Computed values

formula & space group & case & observed & theory & remark & volume [Å³ per atom] \\
\hline
FrRbK$_{2}$OBr$_{2}$ & I4mm & - & - & SCAN+rVV10 & - & 34.1 \\
K2SnHfTe3Se & Pm & - & - & DFT-r2SCAN & - & 33.0 \\
Cu2ZnSnSe4 & I-42m & -2% biaxial strain in the (110) plane & unstrained Cu2ZnSnSe4 (I-42m): volume = 22.93 Å³/atom (diffraction) & DFT (LDA) & - & 21.6 \\
V$_{3}$In & Pm-3n & - & - & DFT-r2SCAN & - & 15.2 \\
CaSn$_{2}$Sb & P4/mmm & (001) biaxial strain, ε = -4.5% & - & PET-OMat-S (machine-learned potential) & - & 27.8 \\
CsLaS$_{2}$ & R3m & - & - & DFT-r2SCAN & - & 32.9 \\
W4NbC5 & Amm2 & - & - & r²SCAN+SOC & - & 10.6 \\
delafossite CuAlO2 & R-3m & -1% uniaxial strain along [0001] & unstrained CuAlO2 (R-3m): volume = 10.04 Å³/atom (diffraction) & MS-PBEl & - & 10.1 \\
Mn3Ga & Fm-3m & - & - & r²SCAN+rVV10 & not the ground state & 14.3 \\
MgLaZn$_{2}$In & F222 & - & - & rev-vdW-DF2 & - & 22.4 \\
BeZnSe$_{2}$ & Pmc2$_{1}$ & - & - & DFT-r2SCAN & - & 19.9 \\
Zr$_{2}$N & P4$_{2}$/mnm & - & - & DFT-HSE06 & - & 15.9 \\
1T-HfS2 & P-3m1 & +3% uniaxial strain along [1-100] & - & r²SCAN+D3(BJ) & - & 22.6 \\
Mg$_{2}$CdZnO$_{4}$ & R3m & - & - & DFT-PBEsol & - & 10.3 \\
CdYAl & P6$_{3}$/mmc & - & - & OFR2 & - & 22.2 \\
Ta$_{2}$NbWO$_{6}$ & R3 & - & - & PET-MAD-S 1.6 (machine-learned potential) & - & 11.3 \\
Ni$_{2}$CuIn$_{4}$ & I4/mmm & - & - & TM & - & 17.1 \\
Ti$_{3}$In & I4/mmm & uniaxially strained by +1% along [001] & - & DFT-r2SCAN & - & 18.1 \\
η-Ti3N2 & R-3m & at 5 GPa & - & DFT-r2SCAN & - & 10.9 \\
rhombohedral bismuth(III) telluride & - & 3 GPa & Bi2Te3 (R-3m) at ambient pressure: volume = 33.87 Å³/atom (diffraction) & GFN1-xTB (tight binding) & - & 29.1 \\
β-tin & I4$_{1}$/amd & - & volume = 27.06 Å³/atom (298 K, diffraction) & r²SCAN+rVV10 & - & 27.1 \\
NaLaVO$_{4}$ & P4/nmm & uniaxially strained by -1.5% along [001] & - & DFT-r2SCAN & not the ground state & 12.8 \\
lead(II) bromide (PbBr$_{2}$) & Fm-3m & - & PbBr2 (Pnma): volume = 30.34 Å³/atom (diffraction) & DFT-PBEsol & - & 32.0 \\
SrYAu$_{2}$Zn$_{2}$ & C2/m & - & - & PET-MAD-S 1.6 (machine-learned potential) & - & 22.7 \\